DFT results

Calculations on C14 NbFe₂ with r2SCAN+D3 yield a spin moment of niobium of 0.27 Bohr magnetons and a spin moment of iron of 2.57 Bohr magnetons.

Calculations on Ti₂Ga [P6₃/mmc, hexagonal] with PET-OMat (a learned potential that was trained on PBE), at its own relaxed structure and not DFT's yield a mean atomic volume of 16 Å^3/atom. As measured, it has a volume of 16.15 Å³/atom (diffraction).

Calculations on face-centered tetragonal indium with MS2 yield a longitudinal elastic wave velocity of 2.77 km s⁻¹, a shear sound velocity of 1.09 km s⁻¹ and a Debye temperature (Θ_D) of 122 K. Measurements on it find a longitudinal speed of sound of 2.46 km/s (298 K), a transverse speed of sound of 710 m/s (A6 (tetragonal)) and a Debye temperature of 108 K.

Calculations on α-bismuth triborate [C2, monoclinic] with HSEsol yield a mean atomic volume of 11 Å^3/atom. In the lab, it shows a volume of 11.13 Å³/atom (diffraction).

With rVV10, we obtain for cotunnite (lead chloride) a mean atomic volume of 27 Å^3/atom. Experiment gives it a volume of 25.91 Å³/atom (diffraction).

With rVV10, we obtain for stannite-type CZTSe a mean atomic volume of 24 Å^3/atom. As measured, it has a volume of 22.93 Å³/atom (diffraction).

With B3LYP, we obtain for sillenite Bi₁₂GeO₂₀ (remark: of the electrons alone, at long wavelengths) a real part of the refractive index of 2.26 and a birefringence δ of 0.000. Measurements on it find a refractive index of 2.55 (body-centred cubic, at 510 nm, 298 K).

Calculations on rhombohedral BiI3 [R-3] with optB86b-vdW yield a unit-cell parameter a of 7.546 angstrom and a length of lattice vector c of 20.769 angstrom. In the lab, it shows a = 7.498, c = 20.68 Å (BiI3 type, rhombohedral, hexagonal axes).

Calculations on rock-salt lithium hydride with optB88-vdW yield a longitudinal elastic wave velocity of 10.6 km s⁻¹, a shear sound velocity of 7.20 km s⁻¹ and a Debye temperature (Θ_D) of 1163 K. Experiment gives it a longitudinal speed of sound of 10.67 km/s (polycrystal, 298 K, 6Li isotope, ultrasound), a transverse speed of sound of 6.75 km/s (polycrystal, 298 K, 7Li isotope, ultrasound) and a Debye temperature of 953 K (0 to 300 K, calorimetric, 7LiH, average over temperature range).

With PBE0, we obtain for ErFeO₃ orthoferrite (remark: in its own antiferromagnetic order; 4f moments left out) a magnetization M of 0.0 Bohr magnetons per atom.

With BEEF-vdW, we obtain for rhenium monosilicide (ReSi) [P2₁3, cubic] a unit-cell parameter a of 4.794 angstrom. When it is measured, a = 4.775 Å (FeSi type).

Calculations on ordoñezite (zinc antimonate) with r2SCAN+D3 yield a calculated VBM–CBM gap of 1.7 eV. In experiments on it, the band gap is 3.31 eV (single crystal, 295 K, UV-vis absorption edge).

Calculations on potassium triborate (KB₃O₅) [P2₁/c, monoclinic] with r2SCAN+D3 yield a calculated VBM–CBM gap of 6.0 eV.

With r2SCAN0, we obtain for GaV₄S₈ [F4̄3m, cubic] a modulus of elasticity in shear (isotropic) of 40.6 GPa, a Young's modulus (isotropic average) of 101 GPa and a Poisson's ratio of a randomly oriented polycrystal of 0.242.

Calculations on K₂ZnSn₂Se₆ [P4/ncc, tetragonal] (based on the r²SCAN-rVV10 crystal structure) with G₀W₀@HSE06 yield a calculated VBM–CBM gap of 3.3 eV. Experiment gives K2ZnSn2Se6 (tetragonal) a band gap of 1.71 eV.

With an optimally tuned hybrid with spin-orbit coupling, we obtain for KInS₂ [C2/c, monoclinic] (based on the r²SCAN-rVV10 crystal structure) a calculated VBM–CBM gap of 4.1 eV.

With r2SCAN meta-GGA, we obtain for calcium zinc oxysulfide (CaZnOS) [P6₃mc, hexagonal] a length of lattice vector c of 11.330 angstrom. As measured, CaZnOS (P63mc) has c = 11.401 Å (hexagonal).

Calculations on orthorhombic zinc germanium nitride [Pna2₁, orthorhombic] with r2SCAN-L yield a unit-cell parameter a of 5.464 angstrom, a b-axis length of 6.448 angstrom and a length of lattice vector c of 5.210 angstrom. When it is measured, a = 5.467, b = 6.446, c = 5.191 Å (powder XRD, on the paper's own axes).

With r2SCAN+D3, we obtain for bismuth niobate (BiNbO₄) [Pnna, orthorhombic] a unit-cell parameter a of 5.682 angstrom, a b-axis length of 11.671 angstrom and a length of lattice vector c of 4.992 angstrom. Experiment gives BiNbO4 (Pnna) a = 5.683, b = 11.717, c = 4.985 Å (diffraction, on the paper's own axes).

With HSE06, corrected for spin-orbit coupling, we obtain for pyrochlore lanthanum hafnate [Fd3̄m, cubic] a calculated VBM–CBM gap of 5.9 eV. In the lab, La2Hf2O7 (Fd-3m) shows a band gap of 5.6 eV (film, photoconductivity).

Calculations on A15 trimolybdenum silicide with rVV10 yield a C33 of 457 GPa, a C44 of 109 GPa and a C66 of 109 GPa. Measurements on it find a C44 of 130 GPa (single crystal, nanoindentation).

Calculations on defect chalcopyrite HgIn₂Te₄ [I4̄, tetragonal] with rev-vdW-DF2 yield a unit-cell parameter a of 6.302 angstrom and a length of lattice vector c of 12.529 angstrom. In experiments on it, a = 6.18, c = 12.3 Å.

Calculations on AuCu3-type LaPd₃ with PET-MAD (a learned potential that was trained on r2SCAN), at its own relaxed structure and not DFT's yield a mean atomic volume of 18 Å^3/atom. Measurements on LaPd3 (Pm-3m) find a volume of 18.85 Å³/atom (diffraction).

Calculations on sodium bromate (NaBrO₃) [P2₁3, cubic] with optB88-vdW yield a ΔE_f of -0.7 eV per atom. As measured, NaBrO3 (P213) has a formation enthalpy of -334.09 kJ/mol, or -0.69252 eV/atom (298 K).